According to PBEsol, MgCd2Zn3Se6 in P31m has a calculated lowest direct band-gap energy E_dir of 1.125 eV.

According to EAM (force field), AgAl₂Cu₄Ni in R3m (-1.6% uniaxial strain parallel to [112̄0]) has an atomic volume of 14.1 A^3/atom.

At the PBEsol level, Ag₂GaTb in Fm3̄m (-2.4% uniaxial strain parallel to [001]) shows an atomic volume of 19.1 A^3/atom.

At the PBEsol level, Pd3Fe in I4/mmm (remark: doubtful: it includes the strain energy of another functional's geometry) shows a relative total energy (Pm3̄m phase taken as zero) of 4.58 meV per atom.

At the PET-OMat-S (machine-learned potential) level, Al₂TaTi in I4/mmm shows an atomic volume of 16.4 A^3/atom.

At the PBEsol level, CoMoSi in F4̄3m shows a bulk modulus B of 223 GPa.

According to PBE, HfTi2VO8 in Pmmm has an atomic volume of 11.1 A^3/atom.

At the PBE+D3(BJ) level, 1T-Te₂Ti (remark: without LO-TO splitting) shows an ω_max(Γ) of 283 cm⁻¹.

In the lab, unstrained LaTe (Fm-3m) shows a volume of 33.11 Å³/atom (diffraction). At the PET-OMat-S (machine-learned potential) level, rock-salt LaTe in Fm3̄m (-1.5% (110) biaxial strain) shows an atomic volume of 33.6 A^3/atom.

At the PBEsol level, Y4InN5 in R-3m shows a calculated band gap Eg of 0.64 eV.

At the PBE level, Zn3S2Se in P3m1 shows a bulk modulus B of 65 GPa.

According to r²SCAN, Au₇Ta in Im3̄m has a calculated band gap Eg of 0.00 eV.

At the PBE level, MgO₃Si in R3c (-1.5% uniaxial strain parallel to [0001]) shows an E(ε) − E(0) of 2.151 meV per atom and a uniaxial tensile stress (negative in compression) of -4.962 GPa.

According to GFN1-xTB (tight binding), In4NP3 in R3m (-2% uniaxial strain along [1-100]) has an E(ε) − E(0) of 2.225 meV per atom and a uniaxial tensile stress (negative in compression) of -1.376 GPa.

Experimentally, unstrained AsI3 (R-3) has a highest zone-centre phonon of 216 cm⁻¹ (solid-state vibrational spectra). At the rev-vdW-DF2 level, AsI3 in P63 (on the lattice of PI3) (remark: without LO-TO splitting) shows an ω_max(Γ) of 194 cm⁻¹.

At the PBE level, AgKS₄Sc₂ in P2/m (in the unit cell of KSc₂AgSe₄) shows a directional harmonic mean hole mass ⟨1/mh*⟩⁻¹ of 0.509 mₑ.

Measurements on unstrained InN (P63mc) find a volume of 15.39 Å³/atom (diffraction). At the PBEsol level, wurtzite InN (-1.5% (0001) biaxial strain) shows an atomic volume of 15.1 A^3/atom.

According to PBE, In2PAs in P-4m2 (+3% biaxial strain in the (001) plane, other dimensions held) has a lowest ω_opt(Γ) (< 0 if imaginary) of 62.28 cm⁻¹.

At the r²SCAN level, AlO₄Ta in P4̄m2 shows a calculated band gap Eg of 3.46 eV.

At the LDA level, BiGeSbTe₄ in I4̄m2 shows an atomic volume of 31.2 A^3/atom.

At the LDA level, Ga₂MnPt in Fm3̄m (in the unit cell of MnCoGa₂) shows a Fermi-surface average of vF of 5.212 10⁵ m/s and a highest spin moment of any atom of 0.000 Bohr magnetons.

According to GFN1-xTB (tight binding), NbO₈Ti₃ in C2/m has a D(E) averaged from about 0.4 eV below to about 0.4 eV above EF of 0.397 states/eV per atom.

According to PBEsol, CaMg₄Sc in R3m (in the unit cell of CaMg₄Nd) has a ⟨dNN⟩ of 3.229 angstrom and a mean Sc-site bond distance (CN = 16) of 3.635 angstrom.

At the MACE-MPA-0 (machine-learned potential) level, Ba₂HfO₆Pb in P4/mmm shows a single-crystal elastic constant C44 of 66.84 GPa, a VRH Poisson's ratio of 0.266, a polycrystalline longitudinal sound velocity of 5.335 km s⁻¹, a vt (polycrystal) of 3.012 km s⁻¹ and a Debye temperature (elastic) of 399.3 K.

According to HSE06@PBE, AsO₁₀PSb₂ in C2 (-2.25% uniaxial strain parallel to [001]) has a calculated band gap Eg of 4.03 eV.

At the PBEsol level, CoNi₂Pt in Pmmm shows a density ρ of 13.17 g/cm³, a ⟨dNN⟩ of 2.460 angstrom, a unit cell dimension a of 2.586 angstrom, a b-axis lattice constant of 3.517 angstrom, a unit-cell parameter c of 5.149 angstrom and a mean Co-site bond distance (CN = 12) of 2.519 angstrom.

At the PBEsol level, BaCaO₆Ti₂ in P4/mmm (+1.5% uniaxial strain parallel to [100]) shows a unit-cell parameter c of 7.792 angstrom, a density ρ of 5.071 g/cm³, a ⟨dNN⟩ of 2.101 angstrom, a minimum first-shell coordination distance d_min of Ca of 2.675 angstrom, a maximum first-shell Ca–neighbour separation r_max of 2.785 angstrom and a mean transverse strain ε_trans of -0.375 %.

At the PBE level, CsLi₃O₂ in P3̄m1 shows an atomic volume of 22.4 A^3/atom.

At the SCAN level, Co₂P₂S₃Se₃ in R3 (remark: doubtful: it includes the strain energy of another functional's geometry) shows an enthalpy of formation of -0.28 eV/atom.

As measured, NbO4Sc (monoclinic wolframite-type, P2/c) has a band gap of 4.8 eV (powder, UV-vis diffuse reflectance). At the GW (G0W0@PBE) level, NbO₄Sc in P4̄m2 shows a calculated lowest direct band-gap energy E_dir of 3.325 eV.

At the LDA level, La2OSe2 in Pnma shows a calculated band gap Eg of 1.59 eV.

According to PET-OMat-S+D3(BJ) (machine-learned potential), HgPb₃Se₄ in Pm has an enthalpy of formation of -0.31 eV/atom.